Calculated properties

Formula  Symmetry  Functional  Average volume per atom [Å³/atom]  observed
rhombohedral CsTaO₃  R-3  r2SCAN  18.1  -
trigonal HfNbTiN₃  P312  r2SCAN+rVV10  10.9  -
rhombohedral CsYS₂  R-3m  LDA  27.0  -
cubic TiRuTe  F-43m  N12  18.3  -
monoclinic Sn₂S₃  C2/m  vdW-DF-cx  22.7  Sn2S3 (Pnma): volume = 23.34 Å³/atom (diffraction)
monoclinic InPbI₂Br  Cm  LDA  36.5  -
orthorhombic Co₂WSi₂  Fmmm  r2SCAN  12.1  -
orthorhombic ZnSb₂  Pna2₁  r2SCAN  31.2  -
orthorhombic LuSeF  Cmcm  r2SCAN+D3(BJ)-ATM  20.3  -
Ba2SSe  P4/mmm  r2SCAN  35.0  -
monoclinic Pb₂Sn₂Se₃Te  Cm  PBEsol  28.5  -
rhombohedral Ga₃AlAs₃Sb  R3m  PET-OMat-S (machine-learned potential)  25.3  -